Simulation summary

Crystal	Symmetry	Case	Method	Calculated band gap [eV]	experimental value
cadmoselite (CdSe)	-	-	LAK	1.64	band gap = 1.75 eV (wurtzite, 298 K)
La3Sc	Imm2, #44	-	BLYP	0.00	-
HfTi2VO8	P2	-	rSCAN	0.34	-
EuCo2Al9	P6/mmm, #191	under uniaxial strain of +4.5% in the [1-100] direction	DFT-PBE	0.00	-
MgB2F8	P-3m1, #164	-	DFT-HSE06	10.46	-
NbTaAl6	C2/m, #12	+2% (001) biaxial strain, out-of-plane dimension fixed	DFT-PBE	0.00	-
Mg2ZnO3	P-3m1, #164	-0.5% biaxial strain parallel to (11-20)	HSE06@PBE	5.02	-
HfZr3O8	Pm-3m	-	PBE+U	3.43	-
W4SeS7	R3m, #160	-0.5% biaxial strain parallel to (0001)	DFT (LDA)	0.90	-
CsYHgSe3	Cmcm, #63	-1% biaxial strain parallel to (001)	DFT-r2SCAN	1.84	unstrained CsYHgSe3 (Cmcm): band gap = 2.54 eV (single crystal, (001) face, single-crystal optical absorption)
PtGe2	Pnnm, #58	-	rSCAN	0.00	band gap = 0 eV (metallic, no gap)
ZrSnS4	P2/m, #10	-	DFT-HSE06	0.48	-
NaYF4	R-3m, #166	2.5 GPa	GLLB-SC	12.50	-
Na2BaSnO4	P-6m2, #187	-	DFT-PBE	0.00	-
B-V2O5	-	-	DFT-HSE06	2.52	V2O5 (Pmmn): band gap = 2.34 eV
NbW2S6	-	sheet, -2% biaxial strain in its plane	GFN1-xTB (tight binding)	0.00	-